Calculated properties

r2SCAN+rVV10 gives spinel MnFe2O4 (Fd-3m) a net moment of 0.71 μB per atom. Experimentally, MnFe2O4 (Fd-3m) has a saturation moment per atom of 0.714 μB (spinel).
PBE predicts that Rb4ZnO3 (C2/c) has a net moment of 0.00 μB per atom.
r2SCAN predicts that Na2CoO3 (Cmcm) has a net moment of 0.00 μB per atom.
r2SCAN predicts that RhPt7B (I4mm) has a net moment of 0.20 μB per atom.
r2SCAN predicts that Rb2PbO2F2 (Pbam) has a net moment of 0.00 μB per atom.
r2SCAN predicts that ScWB4 (Pmmm) has a net moment of 0.00 μB per atom.
r2SCAN+rVV10 predicts that HgTl2SiPo4 (I-42m) has a net moment of 0.00 μB per atom.
r2SCAN+U predicts that Fe2AlVO6 (P1) has a net moment of 0.00 μB per atom.
r2SCAN gives Sr2HfTiO6 (I4/m) a net moment of 0.00 μB per atom.
r2SCAN+U gives FeAl3O6 (R32) a net moment of 0.00 μB per atom.
r2SCAN gives Na2TcO4 (Fd-3m) a net moment of 0.14 μB per atom.
PBE predicts that LaSc(BO3)2 (P-31c) has a net moment of 0.00 μB per atom.
PBE gives TaNb2S6 (P-31m) a net moment of 0.00 μB per atom.
r2SCAN gives CaMgSi2As4 (I-4) a net moment of 0.00 μB per atom.
r2SCAN predicts that BaGd2O4 (Cmcm) has a net moment of 0.00 μB per atom.
PBE predicts that ScCoSi3 (Cmmm) has a net moment of 0.00 μB per atom.
PBE predicts that Ca2FeP2 (Ibam) has a net moment of 0.00 μB per atom.
r2SCAN predicts that RbH2AsO4 (Fdd2) has a net moment of 0.00 μB per atom.
r2SCAN+U gives NaCr2F6 (P21) a net moment of 0.00 μB per atom.
r2SCAN+U gives Co3RuO6 (R3) a net moment of 0.30 μB per atom.
r2SCAN+rVV10 gives CsAg2As (P4/nmm) a net moment of 0.00 μB per atom.
r2SCAN+rVV10 predicts that wulfenite (PbMoO4) (I41/a) has a net moment of 0.00 μB per atom.
HSE06 predicts that FeMo(SO4)3 (R-3) has a net moment of 0.12 μB per atom.
r2SCAN predicts that ordered Cs0.75Li0.25Pb (P-4m2) has a net moment of 0.00 μB per atom.
HSEsol gives CaBe2N2 (I4/mcm) a net moment of 0.00 μB per atom.
r2SCAN predicts that CaNi2Ge2 (I4/mmm) has a net moment of 0.00 μB per atom.
r2SCAN+rVV10 predicts that alpha-Eu2GeS4 has a net moment of 2.00 μB per atom.
r2SCAN+U gives Mn2FeSbO6 (R3) a net moment of 0.50 μB per atom. In the lab, Mn2FeSbO6 (ilmenite-type, Fe/Sb disordered, R-3) shows a saturation moment per atom of 0.435 μB (ceramic, 10 K, SQUID magnetometry).
r2SCAN+D4 predicts that GeBr4 (P21/c) has a net moment of 0.00 μB per atom.
r2SCAN gives Eu2BrClF2 (P4mm) (remark: the magnetic order is undecided) a net moment of 2.33 μB per atom.
r2SCAN predicts that U3Pd2Ga9 (Immm) has a net moment of 0.00 μB per atom.
r2SCAN predicts that SrAuSn3 (I4mm) has a net moment of 0.00 μB per atom.